{"formula": "TiO2", "sg": "P3_221, trigonal", "xc": "Buckingham (force field)", "atomic volume [A^3/atom]": 21, "measured": "TiO2 (P42/mnm): volume 10.41 Å³/atom (diffraction)"}
{"formula": "ZrVS2Se2", "sg": "Pm, monoclinic", "case": "+2% uniaxial strain along [001], other dimensions held", "xc": "LDA", "magnetic moment [μ_B/atom]": 0.2}
{"formula": "CdHgZnTe3", "sg": "Imm2, orthorhombic", "xc": "LDA", "remark": "doubtful: the gap is so narrow that the bands may be crossed or inverted", "computed smallest direct gap [eV]": 0.076}
{"formula": "GeSiO4", "sg": "Cmmm", "case": "-2.4% uniaxial strain along [100]", "xc": "r²SCAN", "E_strained − E_unstrained [meV/atom]": 8.545, "axial stress under uniaxial loading (tensile positive) [GPa]": -13.72}
{"formula": "Na2Zn2CSe", "sg": "P4mm, tetragonal", "case": "+1.2% uniaxial strain along [001]", "xc": "HSE06@PBE", "computed band gap Eg [eV]": 1.2}
{"formula": "SnPb4SSe4", "sg": "I4mm, tetragonal", "xc": "PBE0", "computed band gap Eg [eV]": 1.0}
{"formula": "alpha-CsPbI3", "sg": "Pm-3m", "case": "at 4 GPa", "xc": "PET-MAD-S 1.6+D3(BJ) (machine-learned potential)", "remark": "without LO-TO splitting", "maximum zone-center phonon frequency (no LO-TO splitting) [cm^-1]": 145}
{"formula": "MgZn4O5", "sg": "R3m, rhombohedral", "case": "+1% biaxial strain in the (0001) plane", "xc": "GGA-PBEsol", "harmonic average of the effective mass of holes over crystal directions [m_0]": 0.568, "E_strained − E_unstrained [meV/atom]": 1.790, "average of the two in-plane principal stresses (tension taken as positive) [GPa]": 2.450}